DFT results

With HSE06 hybrid DFT, we obtain for MgSc$_2$Se$_4$ spinel a theoretical lowest direct bandgap of 2.03 eV. Experimentally, it has a band gap of 2.3 eV (powder, optical absorption).
With HSE06 hybrid DFT, we obtain for PbLu$_2$Se$_4$ [Pnma, orthorhombic] a theoretical lowest direct bandgap of 2.60 eV.
With HSE06 hybrid DFT, we obtain for La$_2$MoO$_6$ [I-42m, tetragonal] a theoretical lowest direct bandgap of 5.15 eV. In experiments on it, the band gap is 3.65 eV (powder, absorption edge from reflection spectrum).
With HSE06+D3, we obtain for Be2Al3As3I4 [C2] a theoretical lowest direct bandgap of 2.54 eV, a mass per unit volume of 4.39 g/cm3 and a signed distance to the hull of all other phases (positive above) of 32 meV atom⁻¹.
With HSE06 hybrid DFT, we obtain for Cu$_3$PS$_4$ [P6$_3$mc, hexagonal] a theoretical lowest direct bandgap of 1.76 eV.
With HSE06 hybrid DFT, we obtain for InCl$_3$ [R-3c, rhombohedral] a theoretical lowest direct bandgap of 3.41 eV.
Calculations on double perovskite Cs$_2$AgInF$_6$ [Fm-3m, cubic] with HSE06 hybrid DFT yield a theoretical lowest direct bandgap of 4.14 eV.
With HSE06 hybrid DFT, we obtain for CsAsO$_3$ [R-3, rhombohedral] a theoretical lowest direct bandgap of 4.56 eV.
With r²SCAN+rVV10, we obtain for Na$_3$YBr$_6$ [Fddd, orthorhombic] a theoretical lowest direct bandgap of 4.65 eV.
Calculations on BaWS$_4$ [I-4, tetragonal] with HSE06 hybrid DFT yield a theoretical lowest direct bandgap of 2.77 eV.
With HSE06 hybrid DFT, we obtain for YAgTe$_2$ [P3m1, trigonal] a theoretical lowest direct bandgap of 2.41 eV.
Calculations on NaYS$_2$ [R-3m, rhombohedral] with HSE06 hybrid DFT yield a theoretical lowest direct bandgap of 4.15 eV.
With HSE06 hybrid DFT, we obtain for PbMgCl6 [C2] a theoretical lowest direct bandgap of 2.82 eV.
Calculations on Na$_2$Si$_4$O$_9$ [P1, triclinic] with r2SCAN meta-GGA yield a theoretical lowest direct bandgap of 5.30 eV.
With r2SCAN meta-GGA, we obtain for ZrPtSi [F-43m, cubic] a theoretical lowest direct bandgap of 2.16 eV.
With HSE06 hybrid DFT, we obtain for Tl$_2$MgF$_4$ [I4/mmm, tetragonal] a theoretical lowest direct bandgap of 4.63 eV.
Calculations on β-BaCu$_4$S$_3$ with HSE06 hybrid DFT yield a theoretical lowest direct bandgap of 0.89 eV.
Calculations on Li$_3$(TeO$_3$)(OH) [P2$_1$/m, monoclinic] with HSE06 hybrid DFT yield a theoretical lowest direct bandgap of 5.19 eV.
Calculations on Tl$_3$ErBr$_6$ [C2, monoclinic] with HSE06 hybrid DFT (remark: 4f levels left out) yield a theoretical lowest direct bandgap of 3.91 eV.
With HSE06 hybrid DFT, we obtain for spinel MgSc$_2$Te$_4$ a theoretical lowest direct bandgap of 1.13 eV.
With HSE06 hybrid DFT, we obtain for SnIF [Pnma, orthorhombic] a theoretical lowest direct bandgap of 3.54 eV.
With HSE06 hybrid DFT, we obtain for KCu(OH)$_2$ [P2$_1$/c, monoclinic] a theoretical lowest direct bandgap of 4.42 eV.
With HSE06 hybrid DFT, we obtain for geikielite (MgTiO3) [R-3] a theoretical lowest direct bandgap of 5.34 eV. As measured, MgTiO3 (R-3) has a band gap of 3.7 eV (298 K).
Calculations on zincblende BeS with HSE06 hybrid DFT yield a theoretical lowest direct bandgap of 6.81 eV, a mass per unit volume of 2.38 g/cm3 and a signed distance to the hull of all other phases (positive above) of -1197 meV atom⁻¹. Measurements on BeS (F-43m) find a density of 2.36 g/cm³ (cubic, 298 K).